DFT results

When Ga4B3N7 (R3m) is calculated with DFT (PBEsol), the electron effective mass is 0.43 mₑ.
When SrPb3Zr2S4Te4 (Amm2) is calculated with DFT (PBEsol) (remark: doubtful: the gap is so narrow that the bands may be inverted), the electron effective mass is 0.21 mₑ.
When BaNb2O6 (Pmma) ((010) biaxial strain, ε = +1.6%) is calculated with DFT (r2SCAN) (remark: doubtful: the result may have an error that comes from the set-up or the analysis), the electron effective mass is 0.65 mₑ.
We ran DFT (r2SCAN) on Cd5Mg3Se6Te2 (R3m) and found that its electron effective mass is 0.14 mₑ.
We ran r2SCAN+D3(BJ) on S2As2O9 (P21/c) (at 2 GPa) (remark: doubtful: the result may have an error that comes from the set-up or the analysis) and found that its electron effective mass is 1.69 mₑ.
When C2H8ClN5O (P-1) is calculated with DFT (LDA) (remark: doubtful), the electron effective mass is 5.85 mₑ.
We ran DFT (LDA) on CIP (Pmmn) and found that its electron effective mass is 0.78 mₑ.
We ran SG4 on CuLi2IrH6 (P-3m1) and found that its electron effective mass is 0.53 mₑ.
We ran r2SCAN+D3(BJ)-ATM on C4H8N2O2Se (P-1) ((010) biaxial strain, ε = -1%) (remark: doubtful: the cell may not be fully relaxed) and found that its electron effective mass is 4.03 mₑ.
We ran r2SCAN+rVV10 on SnGeSSe (Pm) (+2.25% shear strain between [100] and [001]) and found that its electron effective mass is 0.31 mₑ.
When Bi2O2Se (I4/mmm) (ε = +1.5% along [100], all other strain components zero) is calculated with LAK (remark: doubtful: the result may have an error that comes from the set-up or the analysis), the electron effective mass is 0.19 mₑ. Experimentally, unstrained Bi2O2Se (body-centred tetragonal, I4/mmm) has an electron mass of 0.14 m_e (single crystal, in the basal plane, 10 K, ARPES).
We ran DFT (r2SCAN) on HBr phase III ((001) biaxial strain, ε = -2.4%) and found that its electron effective mass is 0.37 mₑ.